DFT results

[DFT (r2SCAN)] ScPd₂Tl [Fm3̄m, cubic]: ΔEf = -0.66 eV atom⁻¹
[DFT (PBE)] MnRh4Al3 [Im-3m]: ΔEf = -0.88 eV atom⁻¹
[DFT (r2SCAN)] YB₃O₆ [C2, monoclinic], without spin polarization: ΔEf = -2.93 eV atom⁻¹
[DFT (r2SCAN)] MnFeRh₂ [Fm3̄m, cubic]: ΔEf = -0.36 eV atom⁻¹
[DFT (r2SCAN)] Be2AlSi2O7F [P312]: ΔEf = -3.10 eV atom⁻¹
[DFT (r2SCAN)] LiLuZnWO₆ [R3, rhombohedral]: ΔEf = -2.59 eV atom⁻¹
[DFT (r2SCAN)] jadeite (NaAlSi₂O₆): ΔEf = -3.01 eV atom⁻¹; vs experiment: formation enthalpy -3021 kJ/mol (jadeite, 298 K)
[r2SCAN+rVV10] KHgBi [P-6m2]: ΔEf = -0.33 eV atom⁻¹
[DFT (r2SCAN)] Ta4Re2AlGe [P4/mmm], no spin: ΔEf = -0.04 eV atom⁻¹
[r2SCAN+U] Li₂CoCl₄ [Cmmm, orthorhombic]: ΔEf = -1.64 eV atom⁻¹
[DFT (r2SCAN)] NiPt₅Cu [Amm2, orthorhombic]: ΔEf = -0.09 eV atom⁻¹
[DFT (r2SCAN)] Na₂ZnV₂O₇ [P4̄2₁m, tetragonal]: ΔEf = -2.35 eV atom⁻¹
[DFT (PBE)] BiNbO₄ [Cc, monoclinic]: ΔEf = -2.10 eV atom⁻¹
[DFT (r2SCAN)] NaTiH4 [P-6]: ΔEf = -0.29 eV atom⁻¹
[DFT (r2SCAN)] GdTiN₂ [R3̄m, rhombohedral]: ΔEf = -1.74 eV atom⁻¹
[hybrid DFT (HSE06)] Li₂C₂O₄ [P2₁/c, monoclinic]: ΔEf = -1.65 eV atom⁻¹; vs experiment: formation enthalpy -1.782 eV/atom (powder, 298.15 K, solution calorimetry)
[r2SCAN+rVV10] Tl₂BiInS₄ [C2/c, monoclinic]: ΔEf = -0.60 eV atom⁻¹
[DFT (r2SCAN)] ZrNbN₂ [P6₃/mmc, hexagonal]: ΔEf = -1.53 eV atom⁻¹
[r2SCAN+rVV10] KH₂PO₄ [Cc, monoclinic]: ΔEf = -2.00 eV atom⁻¹; vs experiment: KH2PO4 (I-42d): formation enthalpy -362.7 kcal/mol (298 K, relative to white phosphorus)
[r2SCAN+rVV10] YO(OH) [Pmn2₁, orthorhombic]: ΔEf = -2.88 eV atom⁻¹
[DFT (r2SCAN)] LaZrPN₄ [P2₁/m, monoclinic]: ΔEf = -1.45 eV atom⁻¹
[HSEsol] Na2LiScP2 [Ibam]: ΔEf = -0.86 eV atom⁻¹
[HSEsol] RbTaTe₃ [P6₃/mmc, hexagonal]: ΔEf = -0.65 eV atom⁻¹
[DFT (r2SCAN)] Gd₂MnC₄ [I222, orthorhombic]: ΔEf = -0.31 eV atom⁻¹
[DFT (r2SCAN)] NaBa11Nd6Zn36 [Imm2]: ΔEf = -0.28 eV atom⁻¹
[r2SCAN+rVV10] LaAuO [P4/nmm]: ΔEf = -2.40 eV atom⁻¹
[DFT (r2SCAN)] Na₂LiVO₄ [Pc, monoclinic]: ΔEf = -2.42 eV atom⁻¹
[DFT (r2SCAN)] Pd2As2Se3 [Pmn21]: ΔEf = -0.28 eV atom⁻¹
[DFT (r2SCAN)] ReMnB [P6₂22, hexagonal]: ΔEf = -0.32 eV atom⁻¹
[r2SCAN+rVV10] CsFeTe2 [C2/m]: ΔEf = -0.67 eV atom⁻¹
[r2SCAN+U] Li2CoMnO4 [P2/c]: ΔEf = -1.94 eV atom⁻¹
[r2SCAN+U] CrMoF₆ [R3̄, rhombohedral]: ΔEf = -2.92 eV atom⁻¹